DFT results

crystal	symmetry	case	functional	remark	result	lab value
P2O3	Pccn, no. 56	-	PET-OMAD-S+D3(BJ) (machine-learned potential)	-	V/N 13.0 Å³/atom	P2O3 (P21/m): volume 16.60 Å³/atom (diffraction)
Sr2HgB2O6	R-3m, no. 166	-	MACE-MPA-0 (machine-learned potential)	without LO-TO splitting	highest optical phonon frequency at Γ 1150 cm⁻¹	-
HfZrO4	I41/a	+1% uniaxial strain along [001]	GGA-PBE	-	E(ε) − E(0) 0.716 meV atom⁻¹; applied uniaxial stress (σ > 0 for tension) 2.391 GPa	-
Na2MoO4	Fd-3m	-0.5% uniaxial strain along [001]	GGA-PBEsol	-	direction-averaged hole mass mh (harmonic mean) 6.617 mₑ; E(ε) − E(0) 0.052 meV atom⁻¹; applied uniaxial stress (σ > 0 for tension) -0.450 GPa	-
TaSSe	P63mc, no. 186	-	rev-vdW-DF2	-	V/N 21.0 Å³/atom	-
ordered PdNiGe0.5Si1.5	Pm, no. 6	-1.5% biaxial strain in the (001) plane, other dimensions held	GGA-PBEsol	-	D(E) averaged from about 0.2 eV below to about 0.2 eV above EF 0.339 states/eV per atom	-
Rh2NiCu	Cm	+1.5% uniaxial strain along [100]	AM05	-	D(E) averaged from about 0.2 eV below to about 0.2 eV above EF 1.491 states/eV per atom; Fermi velocity averaged over the Fermi surface 2.068 10⁵ m/s	-
Mg2ZrSnO6	P4/mmm, no. 123	-	MACE-MPA-0 (machine-learned potential)	-	V/N 13.5 Å³/atom	-
Rh5B4	P63/mmc, no. 194	-1% uniaxial strain along [11-20]	GGA-PBEsol	-	average lateral strain 0.425 %	-
ordered Ga0.5Al0.5P	P3m1, no. 156	-	GGA-PBEsol	without LO-TO splitting	highest optical phonon frequency at Γ 438 cm⁻¹	-
Pt4CuAl10	I4/mmm, no. 139	-1.2% uniaxial strain along [110]	GGA-PBE	-	D(E) averaged from about 0.4 eV below to about 0.4 eV above EF 0.367 states/eV per atom; E(ε) − E(0) 0.689 meV atom⁻¹; applied uniaxial stress (σ > 0 for tension) -1.134 GPa	-
GaBNP	P3m1, no. 156	-	GGA-PBE	-	V/N 12.0 Å³/atom	-
MgGe2SnTe5	P3m1, no. 156	-	LDA	-	D(E) averaged from about 0.2 eV below to about 0.2 eV above EF 0.623 states/eV per atom	-
InSe	-	free-standing 2D crystal, +1% biaxial strain in its plane	vdW-DF-cx	-	E_vac − E_CBM 4.56 eV	-
Ta3W2C5	I4/mmm, no. 139	+0.8% biaxial strain in the (001) plane	GGA-PBE	-	lattice strain perpendicular to the (001) planes -0.313 %	-
tetragonal ZrO2	-	-2.4% biaxial strain in the (001) plane	GGA-PBEsol	without LO-TO splitting	highest optical phonon frequency at Γ 687 cm⁻¹	unstrained ZrO2 (tetragonal, P42/nmc): highest zone-centre phonon 648 cm⁻¹ (powder, Raman spectroscopy)
ErSi2	P6/mmm	-1% uniaxial strain along [0001]	GGA-PBEsol	-	total magnetic moment per atom 0.77 μB per atom	-
LiMg7	P-6m2, no. 187	+0.5% biaxial strain in the (0001) plane	GGA-PBEsol	-	V/N 22.2 Å³/atom	-
BaAu4As2	R-3m, no. 166	-	MACE-MPA-0 (machine-learned potential)	-	C44 4.73 GPa	-
NaS	Fm-3m	-	r²SCAN	doubtful: it includes the strain energy of another functional's geometry	relative energy E_rel (reference: P63/mmc structure) 602.2 meV atom⁻¹	-
cubic SrTiO3	Pm-3m	-	WC	-	formation energy per atom -3.24 eV atom⁻¹	formation enthalpy -1671 kJ/mol (298 K, Kubaschewski's thermochemical tables)
MoPtS4	P-6m2, no. 187	+1.6% uniaxial strain along [11-20], other dimensions held	PBE+D3(BJ)	-	D(E) averaged from about 0.2 eV below to about 0.2 eV above EF 0.519 states/eV per atom; E(ε) − E(0) 1.557 meV atom⁻¹; applied uniaxial stress (σ > 0 for tension) 2.088 GPa	-
In7As3Sb4	Cm, no. 8	-	PET-OMAD-S (machine-learned potential)	-	lowest ω_opt(Γ) (< 0 if imaginary) 33.94 cm⁻¹	-
IrCo3	P-6m2, no. 187	+2% biaxial strain in the (0001) plane	GGA-PBEsol	-	D(E) averaged from about 0.2 eV below to about 0.2 eV above EF 1.294 states/eV per atom; Fermi velocity averaged over the Fermi surface 2.560 10⁵ m/s; DOS spin polarization near EF -3.64 %; highest spin moment of any atom 1.683 μB; E(ε) − E(0) 15.54 meV atom⁻¹; average in-plane stress (σxx + σyy)/2 (tensile > 0) 10.02 GPa	-